Calculated properties

tetragonal ordered Ta₀.₅Nb₀.₅Co₃ (P4/mmm, No. 123), +1% [100] uniaxial strain | MACE-MPA-0 (machine-learned potential) | volume per atom: 12 Å3/atom
cubic chromium (Im-3m, No. 229) | DFT-r2SCAN | volume per atom: 11 Å3/atom; vs experiment: volume 11.99 Å³/atom (diffraction)
cubic Pd₃Ni (Pm-3m, No. 221), fixed Al₃Ni cell | DFT (LDA) (remark: doubtful) | mean Fermi speed: 2.518 10⁵ m/s
cubic SiC₇ (P-43m, No. 215) | DFT (LDA) | computed VBM–CBM gap: 2.6 eV
orthorhombic Pd₃Ta (Fmmm, No. 69), fixed VPd₃ cell | DFT-PBE | electronic density of states near the Fermi level (within about 0.4 eV): 0.386 states/eV per atom
TlCuI3 (P63/mmc) | PW91 | computed VBM–CBM gap: 0.0 eV
chalcopyrite zinc tin arsenide (I-42d, No. 122) | DFT-PBE (remark: without LO-TO splitting) | highest Γ-point phonon frequency: 224 cm^-1
orthorhombic barium titanate (C222₁, No. 20), +1% [001] uniaxial strain | PET-OMat-S (machine-learned potential) | volume per atom: 14 Å3/atom; vs experiment: unstrained BaTiO3 (R3m): volume 12.84 Å³/atom (diffraction)
delafossite CuYO2 (R-3m), +2.25% shear strain between [0001] and [1-100] | DFT-PBEsol (remark: doubtful) | average electron effective mass: 0.65 m0
hexagonal Li₆CS (P-6m2, No. 187) | PET-OMat-S (machine-learned potential) (remark: without LO-TO splitting) | highest Γ-point phonon frequency: 561 cm^-1
orthorhombic Ti₂ZrHfS₈ (Cmm2, No. 35) | DFT-r2SCAN | hole eff. mass (directional harmonic avg.): 0.320 m0
AlBN2 (R3m) | HSEsol | computed VBM–CBM gap: 4.3 eV
trigonal WVSSe₃ (P3m1, No. 156) | PBE+D3(BJ) | density ρ: 7.377 g/cc | mean nearest-neighbour (NN) spacing: 2.463 angstrom | a-axis lattice constant: 3.247 angstrom | lattice parameter c: 12.42 angstrom | V-site bond length averaged over the 6 nearest neighbours: 2.470 angstrom
orthorhombic NiTiSi (Pnma, No. 62), ε_biax = +1.5% in the (001) plane | AM05 | electronic density of states near the Fermi level (within about 0.4 eV): 0.556 states/eV per atom | strain energy Es: 6.269 meV/atom | average in-plane normal stress (+ tensile, − compressive): 4.790 GPa
zinc oxide, +0.8% [1-100] uniaxial strain | PBE+U | volume per atom: 12 Å3/atom; vs experiment: unstrained ZnO (P63mc): volume 11.90 Å³/atom (293 K, diffraction)
cubic cesium sulfide (Fm-3m, No. 225) | DFT (LDA) (remark: without LO-TO splitting) | highest Γ-point phonon frequency: 149 cm^-1
GaAl4P2Sb3 (R3m), -2.25% biaxial strain in the (10-10) plane | DFT-PBEsol | strain energy Es: 10.49 meV/atom | average in-plane normal stress (+ tensile, − compressive): -2.883 GPa
tetragonal Mn₂OSe (P-4m2, No. 115), ε_biax = +1% in the (001) plane | DFT-PBEsol | perpendicular strain ε⊥ along the (001) normal: -1.526 %
orthorhombic Cu₂WTi (Pmm2, No. 25) | RPBE | volume per atom: 15 Å3/atom
tetragonal MgSn₅O₆ (P4mm, No. 99) | DFT (LDA) | hole eff. mass (directional harmonic avg.): 1.308 m0
trigonal Ga₂InP₃ (P3m1, No. 156), ε_biax = +1.5% in the (0001) plane | PBEsol+D3(BJ) | computed Eg (direct): 0.965 eV
BiSbTe3, sheet | PBE+D3 | average electron effective mass: 0.10 m0
rhombohedral calcium metaniobate (R3, No. 146) | DFT-r2SCAN | average electron effective mass: 2.58 m0
Ga6AlAs6Sb (Cm), at 4 GPa | DFT-PBEsol | longest Al bond length in the first coordination shell: 2.564 angstrom | volume strain εV: -5.098 %